Simulation summary

compound  space group  system  theory  remark  result  lab value
ZnTe  P6422  +1.5% biaxial strain in the (0001) plane  bond-order (force field)  doubtful: it relaxed to a cell whose proportions differ from the given one's by over 8%; without LO-TO splitting  top zone-centre optical mode 249 cm⁻¹  unstrained ZnTe (zinc blende, F-43m): highest zone-centre phonon 177 cm⁻¹ (single crystal, 300 K, off-resonance Raman)
V2NP  R-3m  -  DFT (PBE)  -  formation energy per atom -0.79 eV/atom  -
Ga4SeTe5  Cm  -  rVV10  -  d_avg (Ga site to first-shell neighbours) 2.860 Å  -
WMoTe4  P-6m2  -  DFT (PBE)  -  effective mass of electrons 0.52 mₑ  -
W2MoO9  Cmmm  +2% biaxial strain in the (001) plane  DFT (PBEsol)  -  strain energy E_s 15.39 meV atom⁻¹; mean in-plane stress (negative in compression) 8.579 GPa  -
cubic perovskite potassium nickel trifluoride  Pm-3m  -  RPBE  -  formation energy per atom -2.37 eV/atom  -
MgSrB8  Pmn21  -  RPBE  doubtful: it includes the strain energy of another functional's geometry  formation energy per atom -0.10 eV/atom  -
MgZn2O3  Cm  -  DFT (PBEsol)  -  formation energy per atom -1.89 eV/atom  -
NiPd2RuSi4  Pm  +2.4% [100] uniaxial strain  DFT (PBEsol)  -  mean atomic volume 13.6 Å^3/atom  -
B4N3Sb  P-6m2  -  PBE+D3(BJ)  -  mean atomic volume 12.8 Å^3/atom  -
W2SSe3  Pmn21  -  PBE+D3(BJ)  -  direction-averaged hole mass m_h (harmonic mean) 0.787 mₑ  -
WNbS3Se  C2/m  biaxial ε_∥ = +0.75%, (100) plane  PBE+D3(BJ)  -  mean atomic volume 18.9 Å^3/atom  -